Cr5Si3 [I4/mcm, No. 140] by revTPSS -> cell volume per atom 11.5 Å3/atom [experiment: volume 12.18 Å³/atom (diffraction)]
rhombohedral TiF3 by BEEF-vdW -> cell volume per atom 15.6 Å3/atom [experiment: volume 14.53 Å³/atom (diffraction)]
ferroelectric NaNO2 by BLYP -> cell volume per atom 14.3 Å3/atom [experiment: volume 13.83 Å³/atom (diffraction)]
γ-InSe [R3m, No. 160] by r²SCAN -> cell volume per atom 30.8 Å3/atom
Ga2CaO4 [Pna21, No. 33] by PBE -> cell volume per atom 13.6 Å3/atom [experiment: volume 12.69 Å³/atom (diffraction)]
Sn7Ru3 [Im-3m, No. 229] by LDA -> cell volume per atom 19.9 Å3/atom [experiment: volume 20.46 Å³/atom (293 K, diffraction)]
LaAgSb2 [P4/nmm] by MS2 -> cell volume per atom 25.9 Å3/atom
matlockite-type BiOBr by PBEsol -> cell volume per atom 21.1 Å3/atom [experiment: volume 20.64 Å³/atom (diffraction)]
Ba3GeS5 [Pnma, No. 62] by r2SCAN-L -> cell volume per atom 27.8 Å3/atom [experiment: volume 27.49 Å³/atom (296 K, diffraction)]
wurtzite CdS by PBE+D3 -> cell volume per atom 25.1 Å3/atom [experiment: volume 25.12 Å³/atom (diffraction)]
monoclinic CrS by r²SCAN -> cell volume per atom 16.7 Å3/atom [experiment: CrS (P63/mmc): volume 14.81 Å³/atom (diffraction)]
half-Heusler CoTiSb [F-43m, No. 216] by vdW-DF-cx -> cell volume per atom 16.5 Å3/atom